Within PBE, Ge3 Si1 (space group P$\bar{4}$m2) (under uniaxial strain of -1.5% in the [100] direction) is found to have a lattice constant c of 5.712 Å, a density of 4.486 g/cm³, a mean distance to the nearest neighbour of 2.441 Å, a shortest distance from Ge to its first shell of neighbours of 2.428 Å, a longest distance from Ge to its first shell of neighbours of 2.481 Å and a mean transverse strain of 0.281 %.
Within r2SCAN, Co2 Li1 (space group P6$_{3}$/mmc) (spin-unpolarized) (remark: doubtful: it includes the strain energy of another functional's geometry) is found to have an energy relative to the ferromagnetic start of 437.1 meV per Co atom.
Within HSE06@PBE, Ge1 O6 Si1 Sn2 (space group R3) is found to have a calculated smallest direct gap of 3.928 eV.
Within PET-MAD-S 1.6 (machine-learned potential), cubic BaCl2 (space group Fm-3m) (-1.5% uniaxial strain along [001]) is found to have a volume of 32.7 Å³/atom. Experimentally, unstrained BaCl2 (Fm-3m) has a volume of 32.95 Å³/atom (diffraction).
Within RPBE, WTa5Cr2N8 (space group C2/m) is found to have a magnetic moment of 0.09 μB/atom.
Pb2ZrTiO6 (space group Pmm2) (+0.5% biaxial strain in the (001) plane) was studied in r2SCAN, where its lattice constant a equals 4.052 Å, its lattice constant b equals 8.019 Å, its lattice constant c equals 4.262 Å, its density equals 7.788 g/cm³, its mean distance to the nearest neighbour equals 2.043 Å and its shortest distance from O to its first shell of neighbours equals 1.764 Å.
Br2 Li1 Tl1 (space group P4/mmm) was studied in PBE, where its formation energy equals -1.08 eV/atom.
Within PBEsol, Al5 Ti3 (space group Pmmm) ((010) biaxial strain, ε = +2%) is found to have a density of states within about 0.2 eV of the Fermi level of 0.626 states/eV per atom, an energy relative to the unstrained cell of 8.457 meV/atom and a mean in-plane stress, positive in tension of 4.138 GPa.
Within LAK, Bi2 Hg1 Pb1 (space group P4/mmm) is found to have a density of states within about 0.2 eV of the Fermi level of 0.501 states/eV per atom and a mean Fermi velocity of 9.949 10⁵ m/s.
Bi4 Fe2 Nd9 Tm3 (space group Pm) was studied in PBE, where its volume equals 29.8 Å³/atom.
C5 N1 Zr6 (space group C2/m) was studied in PET-OMat-S (machine-learned potential), where its bulk modulus equals 218 GPa.
Within PET-OMat-S (machine-learned potential), WMo2Pt6 (space group C2/m) is found to have a volume of 15.4 Å³/atom.
orthorhombic GeS (space group Pnma) ((100) biaxial strain, ε = +1.2%) was studied in GW (G₀W₀@PBE), where its calculated band gap equals 1.66 eV. When unstrained GeS (Pnma) is measured, the band gap is 1.6 eV.
delafossite CuInO2 (space group R-3m) was studied in PET-OMat-S (machine-learned potential), where its shear modulus (Hill average) equals 41.26 GPa, its Young's modulus (Hill average) equals 110.8 GPa, its elastic constant C11 equals 164.4 GPa, its elastic constant C12 equals 64.79 GPa, its elastic constant C13 equals 89.52 GPa and its elastic constant C33 equals 294.6 GPa.
Hf2 S3 Se1 (space group P3m1) (+3.38% shear deformation between [0001] and [11$\bar{2}$0]) was studied in LDA (remark: doubtful), where its electron effective mass equals 0.59 m_e.
Within vdW-DF-cx, CuAlNBr (space group R3m) is found to have a volume of 16.6 Å³/atom.